Simulation summary

When antimonselite (Sb2Se3) is calculated with HSE06, the cell parameter a is 12.578 Å, the unit-cell edge length b is 3.979 Å and the c is 11.681 Å. Experimentally, Sb2Se3 (Pnma) has a = 11.788, b = 3.979, c = 11.635 Å (300 K, powder XRD, on the paper's own axes). We ran SCAN on body-centered cubic Nb and found that its cell parameter a is 3.297 Å. In experiments on Nb (Im-3m), a = 3.3 Å (293 K, X-ray diffraction).